Computed values

## boron nitride in F-43m, cubic
GW (G0W0 from PBE) results
computed energy gap: 6.1 eV
measured: band gap 6.4 eV (zincblende, 300 K)

## calcium cyanamide in R-3m, rhombohedral
GW (G0W0 from PBEsol) results
computed energy gap: 5.5 eV

## W3Ag in Pm-3m
DFT (PBE) results
formation energy from the elements: 0.5 eV atom⁻¹

## rock-salt NaBr in Fm-3m, -1% biaxial strain in the (110) plane
DFT-LDA results
electron effective mass m*: 0.30 m0

## zircon-type LuPO4 in I41/amd
DFT (PBEsol) results
elastic tensor component C44: 81.56 GPa
Poisson's ratio (Voigt–Reuss–Hill average): 0.301
longitudinal wave speed c_L in a polycrystal: 6.231 km/s
polycrystalline shear wave velocity: 3.325 km/s
Debye temperature derived from elastic moduli: 490.6 K
measured: C44 84.6 GPa (Brillouin scattering), Poisson's ratio 0.31 (Hill average of elastic constants measured by Brillouin scattering), longitudinal speed of sound 6.4 km/s (as a Hill average, from the elastic constants), transverse speed of sound 3.35 km/s (as a Hill average, from the elastic constants), Debye temperature 495.1 K (single crystal, from elastic constants)

## AgIn intermetallic in P-3m1, trigonal
DFT (PBEsol) results
remark: without LO-TO splitting
highest Γ-point phonon frequency: 160 cm^-1

## rock-salt SrTe in Fm-3m
WC results
volume per atom: 36 Å^3/atom

## zinc-blende beryllium sulphide in F-43m, cubic
r2SCAN meta-GGA results
Poisson's ratio (Voigt–Reuss–Hill average): 0.210
longitudinal wave speed c_L in a polycrystal: 8.930 km/s
polycrystalline shear wave velocity: 5.412 km/s
Debye temperature derived from elastic moduli: 730.8 K

## K2PtBr4 in P4/mmm
HSE06@PBE results
computed smallest direct gap: 2.780 eV

## α-AlF3 in R-3c, -1.5% biaxial strain in the (0001) plane
GLLB-SC results
computed smallest direct gap: 13.62 eV
measured: unstrained AlF3 (R-3c): band gap 11.0 eV (approximate value)

## zirconium disilicide in Cmcm, orthorhombic
DFT (PBEsol) results
density of electronic states g(E) within roughly 0.2 eV on either side of the Fermi level: 0.231 states/eV per atom
isotropic shear modulus μ (Hill approximation): 103.0 GPa
Young's modulus (Voigt–Reuss–Hill average): 246.4 GPa
Poisson's ratio (Voigt–Reuss–Hill average): 0.197
longitudinal wave speed c_L in a polycrystal: 7.389 km/s
polycrystalline shear wave velocity: 4.541 km/s
measured: Young's modulus 270 GPa (orthorhombic), Poisson's ratio 0.22

## niobium molybdenum germanide NbMoGe4 in P4/mmm, tetragonal
DFT (PBE) results
softest optical mode frequency at q = 0 (negative if unstable): 118.3 cm^-1

## MoGeSi in P4/nmm, tetragonal
DFT (PBEsol) results
bulk elastic modulus: 196 GPa

## hcp lutetium, at 4 GPa
DFT (PBEsol) results
lattice constant a: 3.366 Å
length of lattice vector c: 5.226 Å
density: 11.33 g/cm3
average distance from each atom to its closest neighbor: 3.256 Å
d_min(Lu–first shell): 3.256 Å
maximum distance from Lu to its first-shell neighbors: 3.366 Å
measured: Lu (hcp, P63/mmc) at ambient pressure: a = 3.516, c = 5.57 Å, density 9.85 g/cm³ (293 K)

## C15 CaAl2 in Fd-3m, cubic
DFT (PBEsol) results
lattice constant a: 7.943 Å
density: 2.493 g/cm3
average distance from each atom to its closest neighbor: 2.970 Å
measured: a = 8.04 Å (C15 (Cu2Mg type), diffraction), density 2.405 g/cm³ (X-ray density)

## InAl2P2As in I-4m2, tetragonal
HSE06 hybrid DFT results
computed smallest direct gap: 2.535 eV

## aluminum antimonide in F-43m, cubic
DFT (PBEsol) results
Poisson's ratio (Voigt–Reuss–Hill average): 0.273
longitudinal wave speed c_L in a polycrystal: 4.681 km/s
polycrystalline shear wave velocity: 2.614 km/s
Debye temperature derived from elastic moduli: 280.9 K
measured: Poisson's ratio 0.268 (isotropic average of measured elastic constants), longitudinal speed of sound 4.91 km/s, transverse speed of sound 2.84 km/s, Debye temperature 292 K (referred to 0 K)

## tetragonal PTO, at 10 GPa
DFT (PBEsol) results
computed energy gap: 1.5 eV

## hcp Mg in P63/mmc, at 2 GPa
MEAM (force field) results
volume per atom: 22 Å^3/atom
measured: Mg (P63/mmc) at ambient pressure: volume 23.24 Å³/atom (diffraction)

## rubidium indium telluride RbInTe2 in I4/mcm, tetragonal
DFT (PBEsol) results
elastic tensor component C13: 8.04 GPa
elastic tensor component C33: 49.08 GPa
elastic tensor component C44: 9.21 GPa
Poisson's ratio (Voigt–Reuss–Hill average): 0.252
longitudinal wave speed c_L in a polycrystal: 2.450 km/s
polycrystalline shear wave velocity: 1.412 km/s

## vacancy-ordered double perovskite cesium tin(IV) chloride, (001) biaxial strain, ε = -1%
DFT-LDA results
electron effective mass m*: 0.54 m0

## Ti2CSn MAX phase in P63/mmc, hexagonal
DFT (PBE) results
formation energy from the elements: -0.8 eV atom⁻¹

## rock-salt magnesia
DFT-LDA results
volume per atom: 9 Å^3/atom
measured: volume 9.33 Å³/atom (298 K, diffraction)

## cubic BaF2 in Fm-3m, +1.5% uniaxial strain along [110]
HSE06@PBE results
computed energy gap: 8.8 eV
measured: unstrained BaF2 (cubic fluorite, Fm-3m): band gap 11.0 eV